Crystal	Symmetry	Case	experimental value	Functional	Remark	Highest zone-center phonon frequency [cm-1]
magnesium boronitride	P6_3/mmc	at 12 GPa	-	DFT (PBEsol)	without LO-TO splitting	1886
Ti2HfS2Se4	P3m1	-	-	r2SCAN+rVV10	without LO-TO splitting	345
ZrSnCl6	R-3	-	-	r2SCAN meta-GGA	without LO-TO splitting	324
Zn6SeTe5	P-4m2	-	-	r2SCAN meta-GGA	without LO-TO splitting	210
Ca4CsP2As	P4/mmm	-	-	DFT (PBEsol)	without LO-TO splitting	281
Rh2AlB2	I4/mmm	-	-	MACE-MPA-0 (machine-learned potential)	without LO-TO splitting	554
Ga3PdIr2	P4/mmm	+4.5% shear strain between [100] and [001]	-	MACE-MPA-0 (machine-learned potential)	without LO-TO splitting	213
Rb2Li2PtO4	C2/m	-	-	r2SCAN meta-GGA	without LO-TO splitting	710
InAlAg4Sc6	I4/mmm	on the lattice of Sc6Cu4AlIn	-	DFT (PBEsol)	without LO-TO splitting	325
silver tetrathiotungstate	I-42m	-	-	r2SCAN+rVV10	without LO-TO splitting	452
Zn3AuPt2	P4/mmm	at 3 GPa	-	DFT (PBEsol)	without LO-TO splitting	221
B20 MnSi	P213	-	highest zone-centre phonon = 452 cm⁻¹ (single crystal, 17 K, Raman scattering)	DFT (PBEsol)	without LO-TO splitting	481
monoclinic nickel diphosphide	-	-	-	GAM	without LO-TO splitting	483
Cu2HgSnTe4	I-42m	+2.25% shear strain between [110] and [001]	-	r2SCAN meta-GGA	without LO-TO splitting	187
strontium tin oxide	C2/m	on the lattice of CaSnO3	-	r2SCAN meta-GGA	without LO-TO splitting	749
Nowotny–Juza lithium zinc nitride	-	-	-	DFT (PBEsol)	without LO-TO splitting	483
SnZnAg2S2Se2	Fmm2	-	-	DFT-LDA	without LO-TO splitting	309
wurtzite beryllium selenide	P6_3mc	+1.5% shear strain between [1-100] and [11-20]	BeSe (F-43m): highest zone-centre phonon = 501 cm⁻¹ (film, Raman scattering)	r2SCAN meta-GGA	without LO-TO splitting	560
Zn3AuZr4	P4/mmm	-	-	PET-OMat-S (machine-learned potential)	without LO-TO splitting	184
AuAgIr2Lu4C2	I4/mmm	+3.38% shear strain between [100] and [001]	-	r2SCAN meta-GGA	without LO-TO splitting	996
GaIn5As2Sb4	C2	+1.5% biaxial strain in the (001) plane	-	DFT (PBEsol)	without LO-TO splitting	209
Sn3Pd2	P-3m1	-	-	HSE06 hybrid DFT	without LO-TO splitting	146
HfCo2Si2	I4/mmm	-	-	HISS	without LO-TO splitting	542
BaSrAsI	R3m	-1.6% biaxial strain in the (11-20) plane	-	HSE06 hybrid DFT	without LO-TO splitting	151